{"formula": "Zr5Se8Te2", "sg": "P3m1", "case": "biaxially strained by -2% in the (0001) plane", "xc": "rev-vdW-DF2", "volume [Å³ per atom]": 25.3}
{"formula": "Ta2CoSi2", "sg": "P4/mbm", "xc": "optB88-vdW", "calculated band gap [eV]": 0.00}
{"formula": "Pd2BiSbAs2", "sg": "P21", "xc": "DFT-r2SCAN", "density [g/cm³]": 9.020, "mean distance to the nearest neighbour [Å]": 2.594, "lattice constant a [Å]": 6.341, "lattice constant b [Å]": 6.352, "lattice constant c [Å]": 6.341, "β of the conventional cell [°]": 91.91}
{"formula": "C8H10S4", "sg": "P21", "xc": "optB86b-vdW", "calculated band gap [eV]": 1.89}
{"formula": "MnRhAsO", "sg": "Pmmn", "case": "spiral order, spins rotating in 90° steps", "xc": "DFT-HSE06", "calculated band gap [eV]": 0.00}
{"formula": "PbTiTeO6", "sg": "P-6c2", "xc": "mBEEF", "electron effective mass [electron masses]": 0.75}
{"formula": "Sn2MgO3", "sg": "Pmn21", "case": "biaxially strained by +1% in the (001) plane", "xc": "r²SCANh", "calculated smallest direct gap [eV]": 2.318, "median energy of the optical transitions [eV]": 5.095}
{"formula": "GaAlP2", "sg": "P-4m2", "case": "at 2 GPa", "xc": "PET-OMAD-S (machine-learned potential)", "volume [Å³ per atom]": 19.8}
{"formula": "AlSiGe2C3N", "sg": "Pm", "xc": "AFQMC", "cohesive energy [eV/atom]": 5.706}
{"formula": "Pt2PN3", "sg": "P21", "xc": "DFT-r2SCAN", "density [g/cm³]": 11.65, "mean distance to the nearest neighbour [Å]": 1.725, "lattice constant a [Å]": 5.089, "lattice constant b [Å]": 5.087, "lattice constant c [Å]": 5.100, "β of the conventional cell [°]": 91.02}
{"formula": "BaYRe4P4", "sg": "P4/mmm", "case": "at a pressure of 3 GPa", "xc": "DFT-PBEsol", "elastic constant C33 [GPa]": 145.7, "elastic constant C44 [GPa]": 56.53, "Poisson's ratio (Hill average)": 0.298, "longitudinal speed of sound in a polycrystal [km/s]": 4.507, "transverse speed of sound in a polycrystal [km/s]": 2.416, "elastic Debye temperature [K]": 308.7}
{"formula": "C4H11NO2Te", "sg": "Pmn21", "xc": "rev-vdW-DF2", "electron effective mass [electron masses]": 0.98}
{"formula": "RaSb2O6", "sg": "P-31m", "xc": "LAK", "volume [Å³ per atom]": 16.6}
{"formula": "Hf2Si", "sg": "I4/mcm", "case": "+3% strain along [100], no Poisson relaxation", "xc": "PET-OMat-S (machine-learned potential)", "energy relative to the unstrained cell [meV/atom]": 11.66, "uniaxial stress, positive in tension [GPa]": 6.619}
{"formula": "ZrCrSe4", "sg": "P2/m", "xc": "PET-OMat-S (machine-learned potential)", "remark": "doubtful: it includes the strain energy of another functional's geometry", "formation energy [eV per atom]": -0.86}
{"formula": "Ta5W3", "sg": "Im-3m", "xc": "r²SCAN+D3(BJ)+SOC", "volume [Å³ per atom]": 16.9}
{"formula": "CsRbO2", "sg": "C2/c", "case": "on the lattice of CsKO2", "xc": "DFT-r2SCAN", "electron effective mass [electron masses]": 0.99}
{"formula": "LaFeSi", "sg": "P4/nmm", "case": "biaxially strained by -3% in the (100) plane", "xc": "SevenNet-0 (machine-learned potential)", "volume [Å³ per atom]": 19.3}
{"formula": "C4H10F4GeS2", "sg": "P21/c", "case": "at a pressure of 1.5 GPa", "experiment": "C4H10F4GeS2 (P21/c) at ambient pressure: volume = 10.28 Å³/atom (120 K, diffraction)", "xc": "SevenNet-0+D3(BJ) (machine-learned potential)", "volume [Å³ per atom]": 9.2}
{"formula": "Ba2HfSe4", "sg": "I4/mmm", "xc": "DFT-r2SCAN", "volume [Å³ per atom]": 31.1}
{"formula": "Pt10CdIn", "sg": "Cmmm", "case": "-0.8% biaxial strain in the (001) plane", "xc": "DFT-r2SCAN", "volume [Å³ per atom]": 15.8}
{"formula": "tetragonal Zn2TiO4", "case": "+1.5% (001) biaxial strain, out-of-plane dimension fixed", "xc": "DFT-HSE06", "mean distance to the nearest neighbour [Å]": 1.966, "shortest distance from Zn to its first shell of neighbours [Å]": 2.011, "longest distance from Zn to its first shell of neighbours [Å]": 2.193}
{"formula": "O", "sg": "P42/mnm", "case": "at 3 GPa", "xc": "ωB97X", "calculated band gap [eV]": 8.42}
{"formula": "CuBC4N4", "sg": "P-43m", "case": "-1% biaxial strain in the (110) plane", "xc": "rSCAN", "calculated smallest direct gap [eV]": 3.509}